{"compound": "pyrite-type silica", "method": "vdW-DF3-opt1", "volume [Å³/atom]": 7.4, "lab value": "SiO2 (P3121): volume 12.58 Å³/atom (diffraction)"}
{"compound": "tin(IV) fluoride", "space_group": "C2/c", "method": "r2SCAN+D3(BJ)", "volume [Å³/atom]": 11.5, "lab value": "SnF4 (I4/mmm): volume 13.01 Å³/atom (diffraction)"}
{"compound": "Li2Nb2SeTe3", "space_group": "P3m1", "system": "at 4 GPa", "method": "DFT-PBEsol", "volume [Å³/atom]": 19.7}
{"compound": "C4H12Cl6O4Ta2", "space_group": "P-1", "method": "HSE06+D3", "volume [Å³/atom]": 13.9}
{"compound": "BaSrZnBi2", "space_group": "Cmc21", "method": "MACE-MPA-0 (machine-learned potential)", "volume [Å³/atom]": 36.1}
{"compound": "Tl3AsSe3", "space_group": "R3m", "system": "+0.75% uniaxial strain along [1-100]", "method": "PET-OMAD-S (machine-learned potential)", "volume [Å³/atom]": 27.9, "lab value": "unstrained Tl3AsSe3 (R3m): volume 28.50 Å³/atom (diffraction)"}
{"compound": "Ni2AuSn", "space_group": "F-43m", "method": "DFT (r2SCAN)", "volume [Å³/atom]": 14.8}
{"compound": "MoCo4Al5", "space_group": "P4/mmm", "system": "+2.4% biaxial strain parallel to (001)", "method": "PET-OMat-S (machine-learned potential)", "volume [Å³/atom]": 12.6}